ordered SnS<sub>0.5</sub>Se<sub>0.5</sub> in #31 was studied in rVV10, where its d<sub>max</sub> from Se to its first coordination shell equals 2.827 Å.

CsCl-type HgLi (under uniaxial strain of +1.5% in the [110] direction, other dimensions fixed) was studied in PET-OMat-S (machine-learned potential), where its min. optical phonon freq. at Γ (imag. as negative) equals 228.8 cm-1.

cubic strontium titanium oxide (+0.75% isotropic strain within the (001) plane) was studied in rigid-ion Morse (force field), where its energy relative to the unstrained structure equals 1.061 meV/atom and its direction-averaged in-plane stress σ<sub>ip</sub> (positive for tension) equals 1.855 GPa.

Within DFT (PBE), NbSn in P63mc is found to have a calculated band-gap energy of 0.00 eV.

Within DFT (PBE), spinel CdGa2O4 in Fd-3m is found to have a Hill shear modulus of 54.08 GPa, an E<sub>Hill</sub> of 145.3 GPa, a C<sub>11</sub> of 192.0 GPa, a C<sub>12</sub> of 135.4 GPa and a C<sub>44</sub> of 83.26 GPa.

Ca2TiTaO6 in P4/mmm was studied in MACE-MPA-0 (machine-learned potential), where its atomic volume equals 12.5 Å3/atom.

Within DFT (PBE), TiAgGe in I4/mmm (on the lattice of HfAgGe) is found to have a N(E) within ~0.2 eV of E<sub>F</sub> of 0.417 states/eV per atom.

α-titanium sesquioxide (+3% isotropic strain within the (0001) plane) was studied in GFN1-xTB (tight binding), where its atomic volume equals 9.7 Å3/atom. In experiments on unstrained Ti2O3 (R-3c), the volume is 10.53 Å³/atom (diffraction).

NbTaCSi in R3m was studied in DFT (PBEsol), where its N(E) within ~0.2 eV of E<sub>F</sub> equals 0.667 states/eV per atom and its average v<sub>F</sub> equals 5.086 10⁵ m/s.

ordered InGa<sub>0.5</sub>Al<sub>0.5</sub>O<sub>3</sub> in #8 (under biaxial strain of +3% in the (001) plane, other dimensions fixed) was studied in mBJ, where its calculated band-gap energy equals 3.11 eV.

Within HSE06 hybrid DFT, GaSc<sub>2</sub>N<sub>3</sub> in #164 (-1% isotropic strain within the (0001) plane) is found to have a calculated band-gap energy of 1.88 eV.

Within DFT-LDA, Ga<sub>2</sub>In<sub>2</sub>N<sub>3</sub>Sb in #38 is found to have a N(E) within ~0.2 eV of E<sub>F</sub> of 0.192 states/eV per atom.